{"compound": "CaMg2Te3", "space_group": "Immm", "method": "DFT (r2SCAN)", "density ρ [g/cm^3]": 4.587, "mean nearest-neighbour distance [Å]": 2.976, "lattice constant a [Å]": 4.290, "lattice constant b [Å]": 6.162, "lattice parameter c [Å]": 12.91, "mean distance d_avg of the 6 nearest atoms from the Te site [Å]": 3.055}
{"compound": "Cs3AuI2", "space_group": "I4/mmm", "method": "hybrid DFT (HSE06)", "calculated lowest direct band-gap energy E_dir [eV]": 3.415}
{"compound": "AlIn2GaS2Se4", "space_group": "P1", "method": "DFT (r2SCAN)", "V/N [A^3/atom]": 26.6}
{"compound": "Sc2Au2ZnCu", "space_group": "I4/mmm", "method": "PET-MAD-S 1.6 (machine-learned potential)", "ΔH_f [eV/atom]": -0.60}
{"compound": "RhPt2Cu", "space_group": "Pmmm", "method": "DFT (r2SCAN)", "transverse sound velocity v_t of the polycrystalline aggregate [km s⁻¹]": 2.249, "elastic-constant Debye temperature T_D [K]": 311.9}
{"compound": "Ba2CaRuS6", "space_group": "I4/m", "method": "DFT (r2SCAN)", "isotropic shear modulus μ (Hill approximation) [GPa]": 28.77, "Young's modulus E in the Hill approximation [GPa]": 74.97, "elastic modulus C11 [GPa]": 144.7, "elastic modulus C12 [GPa]": 47.86, "elastic modulus C13 [GPa]": 23.68}
{"compound": "Ti2PtPdGa2", "space_group": "P-6m2", "system": "external pressure of 8 GPa", "method": "hybrid DFT (HSE06)", "remark": "without LO-TO splitting", "maximum zone-center phonon frequency (no LO-TO splitting) [cm⁻¹]": 320}
{"compound": "YCuZn", "space_group": "Cmcm", "system": "lattice parameters set to YPdZn values", "method": "DFT (r2SCAN)", "resistivity ρ at 300 K [micro-ohm cm]": 33.1}
{"compound": "SnGeSiO6", "space_group": "P312", "system": "-4.5% equibiaxial strain in (0001)", "method": "SevenNet-l3i5 (machine-learned potential)", "remark": "without LO-TO splitting", "maximum zone-center phonon frequency (no LO-TO splitting) [cm⁻¹]": 794}
{"compound": "Na2Al2S3Se", "space_group": "C2", "method": "DFT (r2SCAN)", "ε_s": 7.3}
{"compound": "ZrMoN", "space_group": "P4/nmm", "system": "external pressure of 12 GPa", "method": "DFT-PBEsol", "V/N [A^3/atom]": 12.6}
{"compound": "CaGeO3 perovskite", "space_group": "Pnma", "system": "-2.25% biaxial strain in the (100) plane", "experiment": "unstrained CaGeO3 (Pnma): volume = 10.32 Å³/atom (diffraction)", "method": "PET-MAD-S 1.6 (machine-learned potential)", "V/N [A^3/atom]": 10.1}
{"compound": "BaSrTi2O6", "space_group": "Fm-3m", "method": "PET-OMAD-S+D3(BJ) (machine-learned potential)", "V/N [A^3/atom]": 11.9}
{"compound": "ordered CdI0.5Cl1.5", "space_group": "Cm", "method": "rVV10", "V/N [A^3/atom]": 28.6}
{"compound": "ZrSb2O6F2", "space_group": "P-3m1", "method": "rVV10", "ΔH_f [eV/atom]": -2.00}
{"compound": "FeCoSn4", "space_group": "I422", "method": "hybrid DFT (HSE06)", "remark": "doubtful", "V/N [A^3/atom]": 19.9}
{"compound": "Mg4Hg3O7", "space_group": "I4/mmm", "method": "PET-OMAD-S (machine-learned potential)", "lowest zone-center optical phonon frequency (negative if imaginary) [cm⁻¹]": 17.90}
{"compound": "Zn6S2TeSe3", "space_group": "P1", "system": "-0.75% [001] uniaxial strain", "method": "DFT (r2SCAN)", "ε_s": 9.5}
{"compound": "NbNi2", "space_group": "I4/mmm", "method": "vdW-DF3-opt1", "remark": "without LO-TO splitting", "maximum zone-center phonon frequency (no LO-TO splitting) [cm⁻¹]": 241}
{"compound": "Mg2YSbO6", "space_group": "R-3", "method": "DFT-PBEsol", "m_h* (harmonic average over directions) [m_e]": 1.948, "isotropic shear modulus μ (Hill approximation) [GPa]": 79.92, "Young's modulus E in the Hill approximation [GPa]": 201.6, "elastic modulus C11 [GPa]": 276.4, "elastic modulus C12 [GPa]": 91.56}
{"compound": "SrS2", "space_group": "Immm", "system": "lattice parameters set to BaS2 values", "method": "MACE-MPA-0 (machine-learned potential)", "lowest zone-center optical phonon frequency (negative if imaginary) [cm⁻¹]": 66.48}
{"compound": "Zr4GaO2S", "space_group": "P-6m2", "method": "DFT (r2SCAN)", "calculated bandgap [eV]": 0.00}
{"compound": "Mg3Hg2ZnS6", "space_group": "P3m1", "method": "TPSS", "remark": "doubtful: it includes the strain energy of another functional's geometry", "ΔH_f [eV/atom]": -0.89}
{"compound": "ZrC2", "space_group": "P6/mmm", "method": "BEEF-vdW", "V/N [A^3/atom]": 9.9}
{"compound": "GaAlInB2N5", "space_group": "Cm", "system": "biaxially strained by -2.4% in the (001) plane, cell otherwise fixed", "method": "DFT (r2SCAN)", "remark": "without LO-TO splitting", "maximum zone-center phonon frequency (no LO-TO splitting) [cm⁻¹]": 1059}
{"compound": "Si5C2Ge2Sn", "space_group": "R3m", "method": "DFT (r2SCAN)", "V/N [A^3/atom]": 17.5}
{"compound": "CSi5", "space_group": "Imm2", "method": "PET-OMAD-S (machine-learned potential)", "ΔH_f [eV/atom]": 0.10}
{"compound": "HfCo2Ga", "space_group": "Fm-3m", "experiment": "saturation moment per atom = 0.15 μB", "method": "SOGGA", "magnetization M [μ_B/atom]": 0.25}
{"compound": "MgLuNO", "space_group": "Pmma", "method": "r²SCAN+D3(BJ)-ATM", "calculated bandgap [eV]": 1.75}
{"compound": "NaIn2SbTe2", "space_group": "I-4m2", "method": "CAM-B3LYP", "calculated lowest direct band-gap energy E_dir [eV]": 3.244}
{"compound": "CaTiSnO5", "space_group": "C2/c", "method": "r²SCAN+D3(BJ)-ATM", "m_e* [m_e]": 0.57}
{"compound": "YLiO2", "space_group": "P6_3/mmc", "experiment": "YLiO2 (phase not stated): density = 4.12 g/cm³", "method": "DFT (r2SCAN)", "density ρ [g/cm^3]": 3.532, "mean nearest-neighbour distance [Å]": 1.902, "lattice constant a [Å]": 3.474, "lattice parameter c [Å]": 11.50, "mean distance d_avg of the 2 nearest atoms from the Li site [Å]": 1.773}